Calculated properties

* TaTi<sub>3</sub>Si<sub>4</sub> in Pm: rMS-RPBEl formation energy -0.7 eV atom⁻¹
* ordered In<sub>0.8</sub>Al<sub>0.2</sub>P in I-4m2: evGW@r²SCAN computed lowest direct band-gap energy E<sub>dir</sub> 1.838 eV [measured: In0.8Al0.2P (P63mc): band gap = 1.8 eV (nanostructure, 300 K, broad cathodoluminescence peak assigned to the shell)]
* CsRbBr<sub>2</sub>F<sub>2</sub> in I4mm: DFT (r2SCAN) effective mass of electrons 1.40 m_0
* LiNi<sub>2</sub>P<sub>2</sub> in I4/mmm: hybrid DFT (HSE06) (remark: without LO-TO splitting) ω<sub>max</sub>(Γ) 511 1/cm
* TiRhPdAg in Pmmm: TPSS (remark: doubtful: it includes the strain energy of another functional's geometry) formation energy -0.4 eV atom⁻¹
* Ge3Sn in P3m1: HSEsol computed electronic band gap 0.0 eV
* Y2Sc in Cmcm: HISS DOS within ~0.4 eV of E<sub>F</sub> 1.464 states/eV per atom
* TiNb2Si2C5 in P3m1, on the lattice of ZrNb2Si2C5: r²SCAN+D3(BJ)-ATM DOS within ~0.2 eV of E<sub>F</sub> 0.368 states/eV per atom
* ytterbium oxide chloride in R-3m, at 2 GPa: HSE06+D3(BJ) volume per atom 17 A^3/atom
* CaPd<sub>2</sub>Al in Pmmn: PET-OMat-S (machine-learned potential) Hill-averaged shear modulus G<sub>H</sub> 19.09 GPa, E<sub>VRH</sub> 50.81 GPa, ν<sub>VRH</sub> 0.331, longitudinal acoustic velocity (polycrystalline average) 3.650 km/s, polycrystalline shear wave velocity 1.835 km/s, Θ<sub>D</sub> (elastic) 223.9 K
* hexagonal MnCoGe, +1.6% biaxial strain in the (10-10) plane: DFT (PBEsol) DOS within ~0.2 eV of E<sub>F</sub> 0.789 states/eV per atom, spin polarization near the Fermi level -8.15 %, largest local spin magnetic moment μ<sub>spin</sub> 2.534 μ_B, energy relative to the unstrained structure 6.235 meV per atom, mean in-plane stress (negative in compression) 4.978 GPa [measured: MnCoGe (hexagonal Ni2In-type, P63/mmc): ordered moment = 2.4 μB (for Mn, NMR)]
* Nb2CuSi2 in Immm: MS-PBEl DOS within ~0.2 eV of E<sub>F</sub> 0.435 states/eV per atom
* copper in Fm-3m, +1% biaxial strain in the (110) plane: EAM (force field) volume per atom 12 A^3/atom [measured: unstrained Cu (Fm-3m): volume = 11.79 Å³/atom (293 K, diffraction)]
* Ge<sub>7</sub>C<sub>3</sub> in Imm2: DFT (r2SCAN) volume per atom 16 A^3/atom
* HfReS<sub>2</sub>Te<sub>2</sub> in P3m1: rVV10 DOS within ~0.2 eV of E<sub>F</sub> 0.616 states/eV per atom, Hill-averaged shear modulus G<sub>H</sub> 13.37 GPa, E<sub>VRH</sub> 36.28 GPa, elastic stiffness constant C<sub>11</sub> 90.51 GPa, elastic stiffness constant C<sub>12</sub> 64.59 GPa, elastic stiffness constant C<sub>13</sub> 16.23 GPa
* Sr<sub>2</sub>Lu<sub>2</sub>Cu<sub>2</sub>Se<sub>3</sub>S<sub>3</sub> in Cm, -1.5% uniaxial strain along [010]: PET-MAD-S 1.6 (machine-learned potential) volume per atom 22 A^3/atom
* ordered Mg<sub>0.25</sub>Cd<sub>0.75</sub>Ge<sub>2</sub> in R-3m: DFT (PBEsol) K<sub>0</sub> 54 GPa
* GaAlO<sub>3</sub> in Cm: DFT (r2SCAN) total (electronic + ionic) dielectric constant 6
* InPS3Se in P1, +3% uniaxial strain along [001]: DFT (r2SCAN) longest S bond length in the first coordination shell 2.054 angstrom, mean ε<sub>trans</sub> -0.767 %
* MgZn<sub>5</sub>O<sub>6</sub> in P3m1: DFT (PBEsol) volume per atom 12 A^3/atom
* Pd<sub>3</sub>Al<sub>2</sub> in I4/mmm: SCAN+rVV10 formation energy -1.0 eV atom⁻¹
* Ag<sub>2</sub>GeSiSe<sub>4</sub> in Fmm2: DFT (PBEsol) volume per atom 24 A^3/atom
* Rb2HfBrI5 in I4mm, on the lattice of Cs2HfBrI5: DFT (PBEsol) orientationally averaged electronic relative permittivity ε<sub>r</sub>,∞ 4.153, directionally averaged long-wavelength refractive index 2.038, Δn (n<sub>e</sub> − n<sub>o</sub>) -0.055
* BaSr<sub>3</sub>Ni<sub>4</sub>Si<sub>4</sub> in I4mm, at 4 GPa: hybrid DFT (HSE06) volume per atom 20 A^3/atom
* BaHgS<sub>2</sub> in R-3m: AM05 computed lowest direct band-gap energy E<sub>dir</sub> 2.868 eV
* KAgCu<sub>2</sub>Br<sub>4</sub> in I222: hybrid DFT (HSE06) effective mass of electrons 0.42 m_0
* Sr6Cu2AuBi3 in Immm: HISS computed electronic band gap 0.4 eV
* WSeTe in P-3m1: r²SCAN+rVV10 (remark: without LO-TO splitting) ω<sub>max</sub>(Γ) 263 1/cm
* Co<sub>4</sub>Ni<sub>4</sub>AsP<sub>3</sub> in I4mm, at 2.5 GPa: DFT (PBEsol) lowest optical phonon frequency at Γ (imaginary shown as negative) 55.70 1/cm
* TaTiN<sub>2</sub> in P321, on the lattice of TaMoN2: DFT (PBEsol) ρ(300 K) 41 μΩ·cm
* W<sub>2</sub>Cr<sub>3</sub>Mo in Amm2: revTPSS (remark: doubtful: it includes the strain energy of another functional's geometry) formation energy 0.1 eV atom⁻¹
* Ti<sub>2</sub>Ru in P-3m1: MS-B86bl (remark: doubtful: it includes the strain energy of another functional's geometry) formation energy -0.5 eV atom⁻¹